Calculated properties

* La1 Ni1 Sb2 in P4/nmm, tetragonal, neutral antimony on the nickel site, 32-atom cell: BEEF-vdW D(E) averaged from about 0.4 eV below to about 0.4 eV above EF 0.584 states/eV per atom
* Ba2HfSe4 in I4/mmm, (100) surface, 7.7 Å film: HISS ionisation energy 4.91 eV
* Mn5 Ni1(10-10) slab in P-62m, hexagonal, 14.8 Å film: MEAM (force field) E_surf 1.60 J m⁻²
* O1 Si1 Sr3 in Imma, orthorhombic: B1WC calculated bandgap energy 0.73 eV; vs experiment: O1 Si1 Sr3 (Pnma): optical gap = 0.84 eV (from a Tauc plot for a direct gap, at room temperature, by diffuse reflectance, on a pressed powder)
* Ag1 In1 Mg2 S4 in I-42m, tetragonal, bismuth substituting for sulfur, 5% Bi: DFT-LDA total spin magnetic moment of the cell 0.997 Bohr magnetons, maximum local spin moment 0.476 Bohr magnetons
* Mo2 S1 Se7 Ti1 W1 in P1, triclinic, far pair: DFT-LDA D(E) averaged from about 0.4 eV below to about 0.4 eV above EF 0.386 states/eV per atom
* Zr3O in R-3c, Sn substituting for Zr, 1 in 24: GGA-PBEsol D(E) averaged from about 0.4 eV below to about 0.4 eV above EF 0.641 states/eV per atom
* rock-salt KBr in Fm-3m, (001) surface, 19.7 Å film: HSE calculated bandgap energy 5.50 eV; vs experiment: bulk KBr (Fm-3m): band gap = 7.6 eV
* C2 Ge1 Pb1 Y6 in Fm-3m, cubic: SCAN (remark: doubtful: it includes the strain energy of another functional's geometry) mixing energy relative to Y3GeC and Y3PbC in the Pm-3m structure 5.025 meV per atom
* Bi3AsS3 in P21/m, (010) surface, 8.2 Å film: r²SCAN+D3(BJ) calculated bandgap energy 0.88 eV
* CsBH4 in F-43m, (001) surface, 7.2 Å film: HSE height difference between the highest and lowest nuclei in the film 5.046 Å, minimum interatomic distance 1.227 Å
* Cu1 Pd12 Pt1 V2 in I4/mmm, tetragonal: PET-OMAD-S (machine-learned potential) heat of formation -0.19 eV per atom
* PrAlGe in I41md: TM net spin moment 0.75 μB/atom; vs experiment: net moment = 0.767 μB/atom (along c, at a low temperature, from the magnetisation, on a single crystal)
* Pb4 Se2 Sn1 Te3(010) slab in Imm2, orthorhombic, 6.3 Å film: r²SCAN calculated direct band gap 1.284 eV
* ordered In0.5Al0.5Cl3 in C2, monoclinic, two-dimensional (2D) nanosheet, 2 layers: HISS electron affinity 3.42 eV
* ordered Y3Sc0.5Ga0.5N4 in R-3m, rhombohedral, neutral vacancy on the nitrogen sublattice (site 4 of 4), 48-atom cell, from the pure elements: MACE-MPA-0 (machine-learned potential) defect formation energy 2.97 eV